Er₂FeB₂ (P4₂/mnm); PBE; volume: 15.8 Å3/atom
KYCo₂O₆ (P4/mmm); PBEsol; volume: 10.4 Å3/atom
wurtzite GaN, pressure: 10 GPa; PBE; volume: 11.2 Å3/atom; vs measured: GaN (P63mc) at ambient pressure: volume = 11.52 Å³/atom (diffraction)
Re₂SSe₂Te (P3m1); rVV10; volume: 21.5 Å3/atom
CoIr₂Ni₅Si₈ (Pm); GFN1-xTB (tight binding); volume: 14.0 Å3/atom
Ta2WCN2 (Pm), +2.4% biaxial strain in the (010) plane; PBE; volume: 11.9 Å3/atom
A15 Cr₃Pt (Pm3̄n), initial space group Pm-3n; SevenNet-l3i5 (machine-learned potential); volume: 12.8 Å3/atom; vs measured: volume = 13.03 Å³/atom (diffraction)
Nb₃VC₃Si (P3m1), uniaxial strain ∥ [11̄00]: -1%; PET-OMAD-S (machine-learned potential); volume: 11.7 Å3/atom
LaYO₃ (P3̄m1), (0001)-plane biaxial strain: +0.8%; LDA; volume: 14.3 Å3/atom
Si2CGe (R3m); GFN1-xTB (tight binding); volume: 16.6 Å3/atom
Mg₃CdZn₄O₈ (Pm), (001)-plane biaxial strain: +3%; PBE; volume: 13.1 Å3/atom
La₈Te (P6̄2m); PBEsol; volume: 33.8 Å3/atom
rocksalt TiN (Fm3̄m); AM05; volume: 9.3 Å3/atom; vs measured: volume = 9.51 Å³/atom (diffraction)
SnGe₄STe₄ (R3m), uniaxial strain ∥ [112̄0]: +0.5%; rev-vdW-DF2; volume: 27.2 Å3/atom
Ti₃CN₂ (C2/m), Immm-ordered; r2SCAN; volume: 9.7 Å3/atom
GeSi₅C₆ (P3m1); PET-OMat-S (machine-learned potential); volume: 10.8 Å3/atom